In experiments on La2ZnTiO6 (P21/c), the band gap is 3.9 eV (powder, diffuse reflectance). When monoclinic lanthanum zinc titanate in P21/c, No. 14 is calculated with r2SCAN, the calculated direct band gap is 3.41 eV.
When Ca4Hf4O11 in Pm is calculated with HSE06, the calculated direct band gap is 1.52 eV.
We ran HSE06 on triclinic Li8TaO6 in P-1, No. 2 and found that its calculated direct band gap is 1.81 eV and its calculated band gap with SOC is 1.70 eV.
When monoclinic Lu2O2(O2) in C2/m, No. 12 is calculated with r2SCAN, the calculated direct band gap is 4.31 eV.
We ran HSEsol on tetragonal ordered Mg0.5Zn0.5S in P-4m2, No. 115 and found that its calculated direct band gap is 3.72 eV, its calculated density is 3.07 g/cm3 and its E_compound − E_competing phases is 45 meV per atom.
In experiments on Mg2As2O7 (C2/m), the density is 3.982 g/cm³ (thortveitite type, directly measured density). When thortveitite-type magnesium pyroarsenate is calculated with r2SCANh, the calculated direct band gap is 5.39 eV, the calculated band gap with SOC is 5.39 eV, the calculated density is 4.00 g/cm3 and the E_compound − E_competing phases is -7 meV per atom.
We ran HSE06 on trigonal K2PtC2 in P-3m1, No. 164 and found that its calculated direct band gap is 1.69 eV.
When tetragonal MgBeSn2As4 in I-4, No. 82 is calculated with HSE06, the calculated direct band gap is 1.27 eV.
When tetragonal Ba2CuIrO6 in I4/m, No. 87 is calculated with r2SCAN, the calculated direct band gap is 0.63 eV.
When Na2GeS3 in P21/c is calculated with HSE06, the calculated direct band gap is 3.65 eV and the calculated band gap with SOC is 3.65 eV.
When trigonal MgGa2H2F6 in P-3m1, No. 164 is calculated with HSE06, the calculated direct band gap is 7.82 eV.
We ran r2SCAN+rVV10 on tetragonal Ba4HfAs4 in P42/nmc, No. 137 and found that its calculated direct band gap is 1.04 eV.
When orthorhombic CdSnAsP in I212121, No. 24 is calculated with HSE06, the calculated direct band gap is 0.69 eV and the calculated band gap with SOC is 0.63 eV.
When monoclinic Cu2CdSiSe3S in Cm, No. 8 is calculated with HSE06, the calculated direct band gap is 1.71 eV.
Experimentally, ZnO (P63mc) has a band gap of 3.37 eV (300 K) and a density of 5.68 g/cm³ (zincite, specific gravity). When zinc oxide is calculated with HSE06, the calculated direct band gap is 2.51 eV, the calculated density is 5.66 g/cm3 and the E_compound − E_competing phases is -961 meV per atom.
When HfZrO4 in P-4m2 is calculated with HSE06, the calculated direct band gap is 6.04 eV and the calculated band gap with SOC is 5.96 eV.
When monoclinic Ag2HgGeSeS3 in Pc, No. 7 is calculated with HSE06, the calculated direct band gap is 1.41 eV.
We ran HSE06 on monoclinic Cu2SnSeS2 in Cc, No. 9 and found that its calculated direct band gap is 0.74 eV, its calculated density is 5.03 g/cm3 and its E_compound − E_competing phases is -6 meV per atom.
When Ag2GeSeS2 in Cmc21 is calculated with HSE06, the calculated direct band gap is 1.46 eV.
When orthorhombic KAuSe in Cmcm, No. 63 is calculated with HSE06, the calculated direct band gap is 3.15 eV.
We ran r2SCAN+rVV10 on monoclinic CdAlSbS in Cc, No. 9 and found that its calculated direct band gap is 1.44 eV.
When monoclinic CaCu2SiSeS3 in Cm, No. 8 is calculated with HSE06, the calculated direct band gap is 2.95 eV.
When monoclinic AlMoO3 in P21/m, No. 11 is calculated with HSE06, the calculated direct band gap is 2.86 eV.
When GaC3NH12 in R3m is calculated with HSE06, the calculated direct band gap is 6.97 eV.